First-principles data

Crystal, Symmetry, System, lab value, Method, Remark, Result
CsCl-type RuHf, -, -, -, PET-MAD-S 1.6 (machine-learned potential), -, Hill shear modulus 85.97 GPa; E_Hill 217.0 GPa; second-order elastic constant C11 322.3 GPa; second-order elastic constant C12 67.01 GPa; second-order elastic constant C44 65.66 GPa; Poisson's ratio (Hill) 0.262
Cd₂HgTe₃, I4̄m2, -, -, Stillinger-Weber (force field), -, cell volume per atom 34 A^3/atom
SnHfO4, Pmn21, -, -, DFT-PBEsol, -, "density 8.137 g/cm3; mean nearest-neighbour (NN) spacing 2.069 Å; a 3.203 Å; lattice parameter b 9.592 Å; lattice constant c 4.799 Å; ⟨d_NN⟩ (Hf site, 6-fold coordination) 2.075 Å"
LuAlP₂, P3m1, -, -, DFT-PBE, -, lowest zone-center optical phonon frequency (negative if imaginary) 86.48 1/cm
ordered MoS₁.₅Te₀.₅, P3m1, under uniaxial strain of -0.5% in the [112̄0] direction, -, rVV10, -, cell volume per atom 20 A^3/atom
AgCuCoSn, F4̄3m, -, -, DFT (LDA), -, mean density of states in a window of roughly ±0.2 eV centred on E_F 0.714 states/eV per atom; Fermi-surface average of v_F 4.567 10⁵ m/s; spin polarisation of the electronic states near the Fermi level -21.43 %; largest on-site spin moment 0.398 Bohr magnetons
ordered Sn₀.₂₅Si₀.₇₅O₂, C2, -, -, rigid-ion Morse (force field), -, cell volume per atom 15 A^3/atom
Li₃Bi, P6₃/mmc, -, -, GW (G0W0 from PBE), -, computed E_g^dir 1.502 eV
hexagonal CdS, -, -, -, DFT-PBE, -, lowest zone-center optical phonon frequency (negative if imaginary) 41.13 1/cm
α-quartz GeO₂, P3₂21, -, "formation enthalpy -551 kJ/mol, or -1.904 eV/atom (hexagonal, 298 K)", RPBE, doubtful: it includes the strain energy of another functional's geometry, formation enthalpy -1.4 eV atom⁻¹
In2Ga2AlN5, R3m, -, -, DFT (LDA), -, cell volume per atom 10 A^3/atom
Cu₂InAlO₄, P6̄m2, "+2% [0001] uniaxial strain, lateral dimensions fixed", -, BLYP+D3(BJ), -, computed band gap 0.5 eV
Cu₂O, Pn3̄m, -, "C44 13.6 GPa (cuprite, 293 K), Poisson's ratio 0.453 (Cu2O type, 293 K, Hill average from single-crystal elastic constants, ultrasonic pulse), longitudinal speed of sound 4.5 km/s (single crystal), Debye temperature 188 K", DFT-PBEsol, -, second-order elastic constant C44 3.23 GPa; Poisson's ratio (Hill) 0.482; longitudinal sound speed in the polycrystalline material 4.705 km/s; shear sound speed (polycrystalline) 0.869 km/s; Debye temperature from elastic constants 127.3 K
Sc5InN6, Cmmm, -, -, LAK, -, electron band mass 0.33 m₀
La₃TiAl₂O₉, Cmmm, -, -, SevenNet-0 (machine-learned potential), -, Hill shear modulus 75.30 GPa; E_Hill 197.6 GPa; Poisson's ratio (Hill) 0.312; longitudinal sound speed in the polycrystalline material 6.591 km/s; shear sound speed (polycrystalline) 3.443 km/s; Debye temperature from elastic constants 507.4 K
hexagonal BaTiO₃, -, under uniaxial strain of -1% in the [11̄00] direction, "unstrained BaTiO3 (hexagonal, P63/mmc): a = 5.735, c = 14.05 Å, density 5.806 g/cm³", DFT-PBE, -, a 5.724 Å; lattice constant c 14.08 Å; density 5.781 g/cm3; mean nearest-neighbour (NN) spacing 2.147 Å; shortest Ti–neighbor distance in the first coordination shell 1.959 Å; maximum distance from Ti to its first-shell neighbors 2.011 Å
alpha-cristobalite SiO2, P41212, -1% uniaxial strain along [110], "unstrained SiO2 (P41212): volume 14.40 Å³/atom (338 K, diffraction)", DFT-PBE, -, cell volume per atom 15 A^3/atom
KScSn2O6, Amm2, -, -, SCAN, -, computed E_g^dir 2.854 eV
ordered Ge₁.₅Si₁.₅N₄, P6̄, "(0001) biaxial strain, ε = +0.5%", -, MS2, -, electron band mass 0.33 m₀
Nb₃Ni₃GeSi₂, P6̄2m, at a pressure of 12 GPa, -, DFT-PBEsol, -, cell volume per atom 13 A^3/atom
TiGeO4, Cmmm, -, -, DFT-r2SCAN, -, computed E_g^dir 1.718 eV
H-LaBO₃, P2₁/m, under uniaxial strain of +1% in the [001] direction, unstrained LaBO3 (P21/m): volume 12.86 Å³/atom (diffraction), PET-MAD-S 1.6 (machine-learned potential), -, cell volume per atom 13 A^3/atom
MgSiCSe, R3m, -, -, MACE-MPA-0 (machine-learned potential), -, Hill shear modulus 13.41 GPa; E_Hill 36.83 GPa; second-order elastic constant C11 72.29 GPa; second-order elastic constant C12 35.90 GPa; second-order elastic constant C13 27.43 GPa; second-order elastic constant C33 113.7 GPa
Lu₂Si₂O₇, Fd3̄m, "+1% [110] uniaxial strain, lateral dimensions fixed", -, DFT-r2SCAN, -, "elastic strain energy 1.054 meV per atom; σ (uniaxial, tension positive) 4.409 GPa"
MgZnTe2, P-4m2, -, -, revPBE+D3, -, computed E_g^dir 1.860 eV
cubic ZrO, -, -, -, DFT-HSE06, -, computed band gap 0.0 eV
Sc2In2BN5, Cm, -, -, HSEsol, -, computed band gap 1.8 eV
InGaAl₂N₄, Pm, -, -, DFT-PBE, -, computed E_g^dir 1.388 eV
FeVSe2Te2, -, sheet, -, revPBE, doubtful, mean density of states in a window of roughly ±0.2 eV centred on E_F 0.331 states/eV per atom
CoPd₃Ge₂Si₂, Pm, -, -, DFT-PBEsol, -, "⟨d_NN⟩ (Pd site, 10-fold coordination) 2.668 Å"
AlN, -, -, "formation enthalpy -318 kJ/mol (hexagonal, 298.15 K)", DFT-PBE, doubtful: it includes the strain energy of another functional's geometry, formation enthalpy -1.5 eV atom⁻¹
CuCdGaO3, P3m1, at 12 GPa, -, DFT-PBEsol, -, cell volume per atom 10 A^3/atom